Calculated properties

W₂Nb (Cmcm); DFT-PBEsol (remark: without LO-TO splitting); highest-frequency Γ mode without LO–TO splitting: 261 1/cm
ZrSe₂Br₂ (C2/m), -1.2% (001) biaxial strain; rVV10 (remark: without LO-TO splitting); highest-frequency Γ mode without LO–TO splitting: 297 1/cm
InAlBSb₃ (Cm); PET-OMAD-S (machine-learned potential) (remark: without LO-TO splitting); highest-frequency Γ mode without LO–TO splitting: 527 1/cm
AgCdAsS₄ (I4̄); BEEF-vdW (remark: without LO-TO splitting); highest-frequency Γ mode without LO–TO splitting: 364 1/cm
antiperovskite La₃InO; DFT-PBEsol (remark: without LO-TO splitting); highest-frequency Γ mode without LO–TO splitting: 353 1/cm
AgAuO₂ (Cmcm); DFT-PBEsol (remark: doubtful: it relaxed to a cell whose proportions differ from the given one's by over 8%; without LO-TO splitting); highest-frequency Γ mode without LO–TO splitting: 532 1/cm
beryllium dicarbide (P4₂/mnm); vdW-DF3-opt1 (remark: without LO-TO splitting); highest-frequency Γ mode without LO–TO splitting: 1947 1/cm
monoclinic silicon monoarsenide, 6 GPa; PET-OMat-S+D3(BJ) (machine-learned potential) (remark: without LO-TO splitting); highest-frequency Γ mode without LO–TO splitting: 527 1/cm
TeAsCl (P63mc); HSE06+D3 (remark: without LO-TO splitting); highest-frequency Γ mode without LO–TO splitting: 269 1/cm
IrO2 (P42/mnm), +3.38% shear strain between [100] and [001]; optB88-vdW (remark: without LO-TO splitting); highest-frequency Γ mode without LO–TO splitting: 736 1/cm; vs observed: unstrained IrO2 (rutile, P42/mnm): highest zone-centre phonon 752 cm⁻¹ (Raman scattering)
brookite (titanium(IV) oxide); rigid-ion Morse (force field) (remark: without LO-TO splitting); highest-frequency Γ mode without LO–TO splitting: 863 1/cm; vs observed: TiO2 (P42/mnm): highest zone-centre phonon 828 cm⁻¹ (300 K, polarised Raman)
AuAlSnS₄ (I4̄); DFT-PBEsol (remark: without LO-TO splitting); highest-frequency Γ mode without LO–TO splitting: 435 1/cm